First-principles data

Task: estimate the PBEsol result for Hf2ZrO6 (space group P-3m1, No. 164).
Answer: calculated direct band gap 3.663 eV

Q: What does WC give for wurtzite CdS (space group P63mc)?
A: The calculated direct band gap is 0.968 eV.
Experimentally, it has a band gap of 2.42 eV (wurtzite, at Γ).

Task: estimate the PBE result for ZrHf3Si4 (space group Pmm2, No. 25) (on the lattice of ZrTi3Si4).
Answer: DOS within ~0.2 eV of EF 0.380 states/eV per atom

Task: estimate the PET-OMat-S (machine-learned potential) result for Si3C2Ge (space group Pmm2, No. 25) (+0.8% biaxial strain in the (010) plane).
Answer: strain energy 0.846 meV/atom and ⟨σ∥⟩ (tension positive) 1.849 GPa

Q: What does PET-OMAD-S (machine-learned potential) give for Sn3C6Si (space group R3m, No. 160)?
A: The C11 is 114.7 GPa, the C12 is 113.8 GPa, the C13 is 43.20 GPa, the C33 is 207.7 GPa and the C44 is -100.3 GPa.

Q: What does HSE06 give for YTaO4 (yttrium tantalate) (space group I-4m2, No. 119)?
A: The calculated direct band gap is 4.439 eV.
Experimentally, YTaO4 (C2/c) has an optical gap of 5.0 eV (single crystal, absorption edge from Tauc plots of polarized transmittance).

Task: estimate the PBE result for HfO2 (hafnia) (space group P42/nmc, No. 137) (+3% shear strain between [100] and [001]).
Answer: lowest ω_opt(Γ) (< 0 if imaginary) 49.08 1/cm

Task: estimate the PBE result for Ga2AlAs3 (space group I-4m2, No. 119) (+2% uniaxial strain along [110]).
Answer: a 4.096 Å, lattice parameter c 17.08 Å, ρ 4.535 g/cm^3, ⟨dNN⟩ 2.491 Å, shortest center-to-vertex distance in the Al coordination polyhedron 2.487 Å and maximum first-shell bond length around aluminum 2.487 Å

Task: estimate the PBEsol result for tetragonal SRO (space group I4/mcm, No. 140).
Answer: magnetic moment 0.32 μ_B/atom
Measurements on SrRuO3 (GdFeO3-type orthorhombic perovskite, Pnma) find a saturation moment per atom of 0.32 μB (approximate).

Task: estimate the PET-OMat-S (machine-learned potential) result for ScAlN2 (space group P-6m2, No. 187).
Answer: ΔHf -1.45 eV per atom

Q: What does PBE give for simple cubic antimony?
A: The average Fermi velocity is 15.81 10⁵ m/s.

Task: estimate the LAK result for TaRu3 (space group Pm-3m) (+1.5% uniaxial strain along [110], other dimensions held).
Answer: DOS within ~0.2 eV of EF 1.129 states/eV per atom, average Fermi velocity 4.723 10⁵ m/s, strain energy 4.259 meV/atom and σ (uniaxial, tension positive) 6.239 GPa

Task: estimate the PBE+D3(BJ) result for Sn5S7Se3 (space group P3m1, No. 156) (P3m1 order with 30% unlike pairs).
Answer: a 3.716 Å, lattice parameter c 29.26 Å, ρ 5.007 g/cm^3 and ⟨dNN⟩ 2.615 Å

Task: estimate the PBE result for Ta3VC4 (space group C2/m, No. 12).
Answer: average volume per atom 10.8 Å3/atom

Task: estimate the PBE result for BiAsO4 (bismuth arsenate) (space group I41/a, No. 88) (-1% biaxial strain in the (001) plane).
Answer: calculated direct band gap 2.956 eV

Task: estimate the PET-OMat-S (machine-learned potential) result for Pd4SiGe3 (space group R3, No. 146).
Answer: lowest ω_opt(Γ) (< 0 if imaginary) 63.65 1/cm

Task: estimate the SCAN result for Ba2LaCu2NbO8 (space group P4/mmm, No. 123).
Answer: calculated band gap 0.00 eV

Q: What does PBEsol give for LiAgIn2Te4 (space group I-4, No. 82)?
A: The direction-averaged hole mass mh (harmonic mean) is 0.229 m₀.

Q: What does PBEsol give for NbC (space group F-43m)?
A: The DOS within ~0.2 eV of EF is 0.491 states/eV per atom, the average Fermi velocity is 5.411 10⁵ m/s, the G_Hill is 69.20 GPa, the modulus of elasticity (Hill average) is 187.8 GPa, the C11 is 300.6 GPa and the C12 is 178.1 GPa.
When NbC (B1, Fm-3m) is measured, the shear modulus is 188 GPa (300 K). When NbC (Fm-3m) is measured, the Young's modulus is 580 GPa.

Q: What does revPBE give for PdInSi (space group I4mm, No. 107) (remark: doubtful)?
A: The average Fermi velocity is 9.119 10⁵ m/s.

Q: What does HSE06@PBE give for Ge3C5 (space group Cm, No. 8) (remark: doubtful: the step to a band edge, which was taken from another method's bands, may not hold here)?
A: The calculated band gap is 0.91 eV.

Task: estimate the r2SCAN+D3(BJ) result for Ga2PAs (space group P3m1, No. 156) (-3% biaxial strain in the (10-10) plane).
Answer: calculated direct band gap 0.943 eV
Experimentally, GaP0.5As0.5 (alloy, F-43m) has a smallest direct gap of 2.04 eV (polycrystal, 1e+17 carriers per cm³, 300 K, electroreflectance).

Q: What does GW (G0W0@PBE) give for GaAlN2 (space group P3m1, No. 156) (+2.4% biaxial strain in the (0001) plane, other dimensions held)?
A: The calculated band gap is 3.82 eV.

Task: estimate the Stillinger-Weber (force field) result for HgZnSe2 (space group P3m1, No. 156).
Answer: C44 17.94 GPa

Task: estimate the PBE result for KLaSn2O6 (space group P4/mmm, No. 123).
Answer: elastic Debye temperature θD 508.9 K

Q: What does PBEsol give for NaBiF6 (sodium hexafluorobismuthate) (space group R-3, No. 148)?
A: The lowest ω_opt(Γ) (< 0 if imaginary) is 73.17 1/cm, the average high-frequency dielectric constant is 2.122, the n_avg (long-wavelength limit, mean over directions) is 1.457 and the signed birefringence (nε − nω) is -0.008.

Task: estimate the PBEsol result for CuCsClI (space group P4/mmm).
Answer: lowest ω_opt(Γ) (< 0 if imaginary) -129.7 1/cm

Task: estimate the MACE-MPA-0 (machine-learned potential) result for Cu2OSe (space group P-6m2, No. 187) (at 6 GPa).
Answer: average volume per atom 14.8 Å3/atom

Task: estimate the PET-OMat-S (machine-learned potential) result for Mn4NiZn5 (space group Cmmm, No. 65) (+3% biaxial strain in the (001) plane).
Answer: average volume per atom 13.6 Å3/atom

Q: What does MACE-MPA-0 (machine-learned potential) give for C11b TaNi2 (+2.25% biaxial strain in the (100) plane)?
A: The strain energy is 9.980 meV/atom and the ⟨σ∥⟩ (tension positive) is 5.113 GPa.

Q: What does RPBE give for YbReMnSb2 (space group P3m1)?
A: The magnetic moment is 0.50 μ_B/atom.

Task: estimate the PET-OMat-S (machine-learned potential) result for CoPt3Ni2Cu6 (space group Pmm2, No. 25).
Answer: average volume per atom 12.6 Å3/atom